mBEEF run on Nb2TiB2 (101) surface (space group P4/mbm), 11.5 Å thick (remark: doubtful: it includes the strain energy of another functional's geometry) finished: γ_surf = 3.2 J m-2
r2SCAN+D3(BJ)-ATM run on TaVO4 (space group C2/m), neutral vanadium monovacancy, simulation box of 36 atoms finished: total spin magnetic moment of the cell = 7 μ_B, largest on-site spin moment = 1.541 μ_B
DFT (r2SCAN) run on cadmium metaniobate (CdNb2O6) (space group C2/m) finished: enthalpy of formation = -2.6 eV per atom
DFT-PBEsol run on FeNi3 (100) surface (space group P4/nmm), 7.3 Å thick finished: E_vac − EF = 4.5 eV
DFT (LDA) run on In2RhMg (001) surface (space group Cmcm), 16.8 Å thick (remark: doubtful: it includes the strain energy of another functional's geometry) finished: γ_surf = 1.3 J m-2
hybrid DFT (HSE06) run on AlPt2Mn (110) surface (space group P4/mmm), 8.0 Å thick (remark: not the ground state) finished: calculated band gap = 0.0 eV
DFT (r2SCAN) run on Cu3Au-type Ni3Mn, beryllium replacing nickel, on 1 of 24 sublattice sites finished: average DOS within approximately ±0.4 eV of the Fermi level = 0.614 states/eV per atom, spin polarisation of the electronic states near the Fermi level = -28.31 %, total spin magnetic moment of the cell = 43.2 μ_B, largest on-site spin moment = 3.634 μ_B
DFT-PBEsol run on NaCsSb (space group I4/mmm) finished: average DOS within approximately ±0.4 eV of the Fermi level = 0.255 states/eV per atom
PET-MAD-S 1.6+D3(BJ) (machine-learned potential) run on Cs2ThI6 (space group P-3m1) finished: atomic volume = 47 A^3/atom
DFT (r2SCAN) run on Ni5PdFe4 (110) surface (space group Pmmm), 4.1 Å thick finished: average DOS within approximately ±0.2 eV of the Fermi level = 0.826 states/eV per atom, spin polarisation of the electronic states near the Fermi level = -69.14 %, largest on-site spin moment = 3.165 μ_B
DFT (r2SCAN) run on ordered Hg0.25Zn0.75Te (space group Pmn21), gallium replacing mercury, on 1 of 4 sublattice sites finished: unit cell dimension a = 8.774 Å, unit-cell parameter b = 7.602 Å, lattice parameter c = 7.222 Å, relative change in mean atomic volume = -0.055 %
MACE-MPA-0 (machine-learned potential) run on InSr2 (space group P31m), magnesium replacing indium (6-fold site), on 1 of 9 sublattice sites (remark: doubtful: it relaxed to a cell whose proportions differ from the given one's by over 8%) finished: ΔE_sub = 1.1 eV
DFT-PBEsol run on W4SrO12 (space group Im-3m), neutral tungsten self-interstitial, simulation box of 34 atoms (remark: doubtful: the cell's symmetry or starting geometry may have kept it from a lower structure) finished: average DOS within approximately ±0.4 eV of the Fermi level = 0.334 states/eV per atom
MACE-MPA-0 (machine-learned potential) run on Ir3V (space group P63/mmc) finished: atomic volume = 14 A^3/atom [expt.: Ir3V (Pm-3m): volume 13.85 Å³/atom (diffraction)]
DFT (r2SCAN) run on ZnHg2S3 (space group Cmc21) finished: effective mass of electrons = 0.08 m₀
optB88-vdW run on Ag6SrBa2 (space group P-31m), neutral carbon at an interstitial site, simulation box of 27 atoms finished: average DOS within approximately ±0.4 eV of the Fermi level = 0.421 states/eV per atom
hybrid DFT (HSE06) run on rubidium aluminate (RbAlO2) (space group I-42d), (110) surface, 15.8 Å thick finished: mean NN distance = 2.013 Å, separation of the film's two opposite outermost atomic planes = 14.98 Å, shortest interatomic distance = 1.661 Å
HSE06+D3 run on ZrHf2S3Se3 (space group Cm) finished: calculated band gap = 1.3 eV
AM05 run on Mn2SrF6 (space group C2/m), gold replacing manganese, on 1 of 8 sublattice sites (remark: not the ground state) finished: calculated largest energy gap near the Fermi level = 1.647 eV, calculated occupied-unoccupied gap = 0.000 eV
DFT (r2SCAN) run on Sc8C4N (space group R-3m) (remark: doubtful: the average over energy may be far from the value at the Fermi level itself, and can even change the other way) finished: average DOS within approximately ±0.4 eV of the Fermi level = 0.505 states/eV per atom
HISS run on Ag2NaAsO4 (100) surface (space group I-42m), 7.4 Å thick finished: valence band maximum below the vacuum level = 7.3 eV
hybrid DFT (HSE06) run on Al6Co5Fe (010) surface (space group Cmmm), 6.0 Å thick (remark: doubtful: it includes the strain energy of another functional's geometry) finished: γ_surf = 1.7 J m-2
MACE-MPA-0 (machine-learned potential) run on ScGe2TaO8 (space group I-4), neutral germanium monovacancy (site 2 of 2), 24-atom host supercell, chemical potentials taken from the elemental phases finished: E_f = 10.2 eV
DFT-PBEsol run on IrSr2 (110) surface (space group Fm-3m), 12.6 Å thick finished: average DOS within approximately ±0.2 eV of the Fermi level = 0.923 states/eV per atom